With PW91, we obtain for Al3PAs2 (P3m1, no. 156) (+0.5% biaxial strain in the (0001) plane) a calculated minimum direct band gap of 2.113 eV.
With PET-OMat-S (machine-learned potential), we obtain for WIrO6 (P4/mmm, no. 123) (+1.2% uniaxial strain along [001]) a V/N of 14.1 Å^3/atom.
With DFT (PBEsol), we obtain for Ti2GeSi3 (C2, no. 5) (-3% biaxial strain in the (001) plane) (remark: doubtful) an elastic strain energy of 30.58 meV atom⁻¹.
Calculations on Pb2Zn5S6Se (R3m, no. 160) with SevenNet-l3i5 (machine-learned potential) yield a V/N of 24.1 Å^3/atom.
With rev-vdW-DF2, we obtain for MoW3S6Se2 (Cm, no. 8) (+0.8% uniaxial strain along [001]) a mh* (harmonic average over directions) of 0.682 m0.
With DFT (PBEsol), we obtain for CuInCl4 (R-3m, no. 166) (remark: doubtful) a unit cell dimension c of 16.69 Å.
Calculations on PbSn2C3 (P3m1, no. 156) with DFT (PBEsol) (remark: without LO-TO splitting) yield a highest-frequency Γ mode without LO–TO splitting of 631 cm^-1.
Calculations on Ge5Sn3 (P3m1, no. 156) with DFT (PBE) yield an enthalpy of formation of 0.05 eV per atom.
Calculations on Co4Ni3Cu (Pmmm) (at 2 GPa) with AM05 yield a magnetic moment per atom of 1.03 μB per atom.
With DFT (PBEsol), we obtain for Sc3YAl2N6 (Pmm2, no. 25) a V/N of 10.9 Å^3/atom.
With HSE06@PBE, we obtain for AlBN2 (P3m1, no. 156) (-1% biaxial strain in the (0001) plane) a calculated minimum direct band gap of 6.263 eV.
When LaScO3 (Pnma) is measured, the band gap is 6.0 eV (onset of optical conductivity). With GW (G₀W₀@PBE), we obtain for LaScO3 (P3m1) a calculated minimum direct band gap of 5.588 eV.